Computed values

Task: estimate the PBEsol+U result for the (001) surface of rutile-type MnF2 (9.9 Å film) (remark: not the ground state).
Answer: specific surface energy 0.8 J/m²

Q: What does DFT-HSE06 give for the (0001) surface of rhombohedral Y2O3 [R-3c] (7.6 Å film)?
A: The theoretical smallest direct gap is 4.004 eV.
Measurements on bulk Y2O3 (Ia-3) find a band gap of 5.6 eV (approximate).

Task: estimate the HSE06@PBE result for a sheet of PtSnS2Se2.
Answer: electron affinity (EA) 4.4 eV

Q: What does PBEsol+D3 give for a Ga-for-In substitution (Ga_In) (7-fold site) in triclinic SnIn2Cd3O8 [P1] (1 in 4)?
A: The theoretical energy of the lowest unoccupied state relative to the highest occupied state is 0.117 eV.

Q: What does DFT-r2SCAN give for a Zr-for-Th substitution (Zr_Th) in orthorhombic Os2ThB2 [Fddd] (1 in 6)?
A: The N(E) within ~0.4 eV of E_F is 0.330 states/eV per atom.

Task: estimate the PET-OMat-S (machine-learned potential) result for cubic ordered LiZnAs0.75P0.25 [P-43m].
Answer: average volume per atom 17 Å^3/atom

Q: What does rev-vdW-DF2 give for epsilon-MoO3?
A: The average volume per atom is 13 Å^3/atom.
Measurements on MoO3 (Pnma) find a volume of 12.69 Å³/atom (diffraction).

Task: estimate the DFT-PBEsol result for cubic Ni3Fe [Fm-3m].
Answer: average volume per atom 11 Å^3/atom
In experiments on Ni3Fe (Pm-3m), the volume is 11.14 Å³/atom (diffraction).

Q: What does r2SCAN+rVV10 give for rhombohedral FeCrO3 [R-3]?
A: The maximum local spin moment is 3.766 Bohr magnetons.

Task: estimate the DFT-PBEsol result for the (110) surface of orthorhombic TiGeSi [F222] (8.4 Å film).
Answer: workfunction 4.1 eV

Task: estimate the DFT-r2SCAN result for triclinic ordered In0.8Al0.1Ga0.1P0.6As0.4 [P1] (remark: doubtful: it includes the strain energy of another functional's geometry).
Answer: formation energy referenced to the Cm phases of In4GaP3As2 and In4AlP3As2 0.165 meV per atom

Task: estimate the DFT-PBEsol result for a Zn-for-Cu substitution (Zn_Cu) in cubic ErCu2Y [Fm-3m] (1 in 16) (remark: doubtful).
Answer: maximum local spin moment 2.534 Bohr magnetons and spin polarization P close to the Fermi level -63.13 %

Task: estimate the rigid-ion Morse (force field) result for MgZnSnGeO6 [R3].
Answer: bulk modulus B_0 161 GPa

Q: What does SevenNet-l3i5 (machine-learned potential) give for a neutral Ti vacancy in ZrTiH4 [C2/m] (24-atom cell, from the pure elements) (remark: doubtful)?
A: The E_form is 2.1 eV.

Task: estimate the DFT-PBEsol result for the (110) surface of monoclinic Mo2WNb2 [C2/m] (8.5 Å film).
Answer: N(E) within ~0.2 eV of E_F 0.821 states/eV per atom

Task: estimate the DFT-r2SCAN result for tetragonal In4Au [I4/mmm].
Answer: N(E) within ~0.4 eV of E_F 0.397 states/eV per atom